DFT results

Y2H2IBr3 in P3m1; r²SCAN+rVV10; electron effective mass 1.20 m₀
Ba2LaVO6 in Fm-3m; r2SCAN; electron effective mass 1.10 m₀
FeHfCl6 in C2/c; r²SCAN+U+rVV10; electron effective mass 7.60 m₀
diphosphorus trioxide (P2O3) in P2_1; r²SCAN+rVV10; electron effective mass 1.40 m₀
C15H12N2OS in P-1; r²SCAN+rVV10; electron effective mass 5.60 m₀
Y3CuSnSe7 in P6_3; r2SCAN; electron effective mass 0.55 m₀
Na2Ge2Se5 in Pna2_1; r²SCAN+rVV10; electron effective mass 0.51 m₀
CsLi2BrCl2 in Cmcm; r²SCAN+rVV10; electron effective mass 0.43 m₀
bismuth(III) sulfide (Bi2S3) in R-3c; r²SCAN+rVV10; electron effective mass 0.32 m₀ [measured: Bi2S3 (Pnma): electron mass = 0.76 m_e (polycrystal, 3.4e+19 carriers per cm³, 295 K)]
Ba2NiRhO6 in Fm-3m; r²SCAN+U; electron effective mass 5.00 m₀
AuRhTeO6 in P-31c; r2SCAN; electron effective mass 1.10 m₀
Ba4As2O in P2_1/m; r²SCAN+rVV10; electron effective mass 0.38 m₀